Computed values

According to GLLB-SC, wurtzite beryllium oxide (P63mc) has a calculated E_g (GLLB-SC) of 11.36 eV. When it is measured, the band gap is 10.6 eV (wurtzite). At the GLLB-SC level, monoclinic Mg2ZnS3 (Cc) shows a calculated E_g (GLLB-SC) of 5.31 eV.